Calculated properties

[EAM (force field)] FeNi5 (P4/mmm): atomic volume = 11 Å³/atom
[r2SCAN] tetragonal Nb7Si (I4/mmm): atomic volume = 17 Å³/atom
[CHGNet 0.3.0 (machine-learned potential)] monoclinic Pd2Ni3In2 (C2/m): atomic volume = 15 Å³/atom
[SevenNet-l3i5 (machine-learned potential)] trigonal Mg2Hg4SSe5 (P3m1), (0001) in-plane biaxial strain of -2%: atomic volume = 28 Å³/atom
[PBEsol] rhombohedral cadmium hafnate (R-3), under 6 GPa pressure: atomic volume = 13 Å³/atom
[PBEsol] monoclinic Y2Cr2C3 (C2/m), (001) in-plane biaxial strain of +1%: atomic volume = 13 Å³/atom
[PBEsol] monoclinic Cu2Co2TeO6 (C2/m): atomic volume = 13 Å³/atom
[PBEsol] hexagonal Hf3Pt2PdAl3 (P-62m): atomic volume = 17 Å³/atom
[rVV10] C8H10N2O6 (P1) (remark: doubtful: the cell isn't fully relaxed): atomic volume = 9 Å³/atom; vs experiment: volume = 9.63 Å³/atom (293 K, diffraction)
[PET-OMat-S+D3(BJ) (machine-learned potential)] monoclinic C2H9N4Te4P (Cc), under 2.5 GPa pressure: atomic volume = 14 Å³/atom
[PBEsol] monoclinic Ta2IrAl5 (C2/m): atomic volume = 16 Å³/atom
[PBEsol] rhombohedral In7NAs6 (R3m): atomic volume = 26 Å³/atom
[LDA] trigonal MnTiSb2 (P-3m1), parallel magnetic moments: atomic volume = 20 Å³/atom
[SOGGA] rhombohedral In2B3NSb4 (R3m): atomic volume = 19 Å³/atom
[LDA] orthorhombic K2Cu2STe (Amm2): atomic volume = 29 Å³/atom
[PBEsol] tetragonal Pd4CoNi4 (I4/mmm): atomic volume = 12 Å³/atom